First-principles data

At the r2SCAN+U level, FeTi₂TaO₈ (Cmmm, no. 65) (remark: without LO-TO splitting) shows an ω_max(Γ) of 843 cm^-1.
At the r2SCAN+U level, W3Si2O13 (P1) (remark: without LO-TO splitting) shows an ω_max(Γ) of 1220 cm^-1.
According to r2SCANh, Hf₂(CN₂)F₆ (P4₂/mcm, no. 132) (remark: without LO-TO splitting) has an ω_max(Γ) of 2358 cm^-1.
According to r2SCANh, Cs₂LuGaO₄ (I4̄, no. 82) (remark: without LO-TO splitting) has an ω_max(Γ) of 787 cm^-1.
According to r2SCAN+U, CaMoO₃ (Pnma, no. 62) (remark: without LO-TO splitting) has an ω_max(Γ) of 782 cm^-1.
At the r²SCAN level, MgGaSiN₃ (Cc, no. 9) (remark: without LO-TO splitting) shows an ω_max(Γ) of 888 cm^-1.
According to r²SCAN, Cs2HfWB2O9 (C2221) (remark: without LO-TO splitting) has an ω_max(Γ) of 1350 cm^-1.
According to r2SCANh, LiTaOF₄ (P4/n, no. 85) (remark: without LO-TO splitting) has an ω_max(Γ) of 678 cm^-1.
At the r²SCAN level, TiSn3O8 (Cmmm) (remark: without LO-TO splitting) shows an ω_max(Γ) of 772 cm^-1.
According to PBE0, LiScTi2O6 (R-3) (remark: without LO-TO splitting) has an ω_max(Γ) of 715 cm^-1.
According to r2SCANh, ZnGeAsP (Cc, no. 9) (remark: without LO-TO splitting) has an ω_max(Γ) of 384 cm^-1.
According to r2SCANh, ZnMoN2 (P63mc) (remark: without LO-TO splitting) has an ω_max(Γ) of 894 cm^-1.
At the r2SCANh level, SrGa2As2O (Pmn21) (remark: without LO-TO splitting) shows an ω_max(Γ) of 592 cm^-1.
At the HSE06 level, MoTeO6 (R-3) (remark: without LO-TO splitting) shows an ω_max(Γ) of 991 cm^-1.
At the r2SCANh level, CaSn3S4 (R3) (remark: without LO-TO splitting) shows an ω_max(Γ) of 233 cm^-1.
At the r2SCANh level, SrWON₂ (Pna2₁, no. 33) (remark: without LO-TO splitting) shows an ω_max(Γ) of 1071 cm^-1.
At the PBE0 level, NaAlSi6O(CN2)4N6 (P21) (remark: without LO-TO splitting) shows an ω_max(Γ) of 2399 cm^-1.
At the r²SCAN level, CsRbHfWB₂O₉ (C2, no. 5) (remark: without LO-TO splitting) shows an ω_max(Γ) of 1363 cm^-1.
At the PBE0 level, AcZrNbO₆ (P312, no. 149) (remark: without LO-TO splitting) shows an ω_max(Γ) of 736 cm^-1.
At the r2SCANh level, Ca₂CdZnTi₄O₁₂ (Pmmn, no. 59) (remark: without LO-TO splitting) shows an ω_max(Γ) of 819 cm^-1.
According to r2SCAN+U, V2O5 (P21/c) (remark: without LO-TO splitting) has an ω_max(Γ) of 1080 cm^-1. In experiments on V2O5 (Pmmn), the highest zone-centre phonon is 992 cm⁻¹ (Raman spectroscopy).
At the r2SCAN+D4 level, BiAsO₃ (P2₁/c, no. 14) (remark: without LO-TO splitting) shows an ω_max(Γ) of 762 cm^-1.
At the r²SCAN level, Be2GaO2(BO3) (Imma) (remark: without LO-TO splitting) shows an ω_max(Γ) of 1333 cm^-1.
At the r2SCAN+U level, GdFeO₃ (gadolinium orthoferrite) (R3c, no. 161) (remark: without LO-TO splitting) shows an ω_max(Γ) of 673 cm^-1. Measurements on GdFeO3 (Pnma) find a highest zone-centre phonon of 640.5 cm⁻¹ (powder, 80 K, Raman).
At the r²SCAN level, Ti₂Ta₃V₃O₁₆ (P1, no. 1) (remark: without LO-TO splitting) shows an ω_max(Γ) of 850 cm^-1.
At the r2SCANh level, Cs12Li5AuTa6O24 (Cm) (remark: without LO-TO splitting) shows an ω_max(Γ) of 896 cm^-1.
According to r2SCANh, ordered Sn₀.₇₅Ge₀.₂₅S (R3, no. 146) (remark: without LO-TO splitting) has an ω_max(Γ) of 309 cm^-1.
According to r2SCAN+U, Na3Li2Cu3Ti4O12 (C2/m) (remark: without LO-TO splitting) has an ω_max(Γ) of 746 cm^-1.
At the PBE0 level, HfO₂ (hafnium dioxide) (Pnma, no. 62) (remark: without LO-TO splitting) shows an ω_max(Γ) of 777 cm^-1. When HfO2 (P21/c) is measured, the highest zone-centre phonon is 773 cm⁻¹ (Raman scattering).
According to r2SCAN+rVV10, CdIn₃AsSe₄ (C222₁, no. 20) (remark: without LO-TO splitting) has an ω_max(Γ) of 243 cm^-1.
According to B3LYP, NaScTi₁₅O₃₂ (Pm, no. 6) (remark: without LO-TO splitting) has an ω_max(Γ) of 917 cm^-1.
At the r2SCANh level, Zn₃ZrTi₂N₆ (Cc, no. 9) (remark: without LO-TO splitting) shows an ω_max(Γ) of 780 cm^-1.